Calculated properties

With rev-vdW-DF2, we obtain for MgTiSe$_{3}$ (P4mm) a mean atomic volume of 28.5 Å³/atom.
Calculations on AgCu$_{11}$Al$_{4}$ (P$\bar{4}$m2) (+1% (001) biaxial strain) with DFT-PBE yield a mean atomic volume of 13.1 Å³/atom.
Calculations on alpha-Ti (P6$_{3}$/mmc) with GFN1-xTB (tight binding) yield a mean atomic volume of 18.3 Å³/atom. When it is measured, the volume is 17.66 Å³/atom (diffraction).
Calculations on 10H-ZnS with Stillinger-Weber (force field) yield a mean atomic volume of 19.7 Å³/atom. Experiment gives it a volume of 19.76 Å³/atom (10-layer polytype, diffraction).
Calculations on HfTi$_{2}$V$_{3}$N$_{6}$ (C2/m) (+2% uniaxial strain parallel to [001]) with PET-OMAD-S (machine-learned potential) yield a mean atomic volume of 9.4 Å³/atom.
Calculations on Fe$_{9}$Co$_{3}$O$_{16}$ (P$\bar{4}$m2) with PBE+U yield a mean atomic volume of 11.1 Å³/atom.
Calculations on MoTiCN (Pm) with DFT-r2SCAN yield a mean atomic volume of 10.1 Å³/atom.
Calculations on rocksalt ZnO with DFT-PBE yield a mean atomic volume of 10.2 Å³/atom. In the lab, ZnO (P63mc) shows a volume of 11.90 Å³/atom (293 K, diffraction).
With PET-OMAD-S (machine-learned potential), we obtain for K$_{2}$SeBr$_{6}$ (Fm$\bar{3}$m) (+1% (001) biaxial strain) a mean atomic volume of 31.0 Å³/atom. When unstrained K2SeBr6 (Fm-3m) is measured, the volume is 30.91 Å³/atom (diffraction).
With DFT (LDA), we obtain for LiAsF$_{6}$ (R$\bar{3}$) (-2% uniaxial strain parallel to [11$\bar{2}$0]) a mean atomic volume of 10.3 Å³/atom.
With DFT-PBE, we obtain for ZnGeN$_{2}$ (R3m) a mean atomic volume of 12.0 Å³/atom. In the lab, ZnGeN2 (Pna21) shows a volume of 11.40 Å³/atom (diffraction).
Calculations on WRh3 (P63/mmc) (+2% biaxial strain in the (0001) plane) with DFT-PBE yield a mean atomic volume of 14.7 Å³/atom. Experimentally, unstrained WRh3 (P63/mmc) has a volume of 14.00 Å³/atom (diffraction).
Calculations on ordered Mg$_{0.4}$Zn$_{0.6}$O (R3m) with MACE-MPA-0 (machine-learned potential) yield a mean atomic volume of 12.3 Å³/atom.
With DFT-PBEsol, we obtain for ordered W$_{0.5}$Mo$_{0.5}$Si$_{2}$ (P4/mmm) a mean atomic volume of 13.4 Å³/atom.
With DFT-PBE, we obtain for PdSe (P4$_{2}$/m) a mean atomic volume of 20.5 Å³/atom. In experiments on PdSe (P42/mbc), the volume is 19.50 Å³/atom (153 K, diffraction).
Calculations on MnCo$_{3}$PbGa$_{3}$ (R3) with PET-OMat-S (machine-learned potential) (remark: doubtful: it relaxed to a cell whose proportions differ from the given one's by over 8%) yield a mean atomic volume of 14.7 Å³/atom.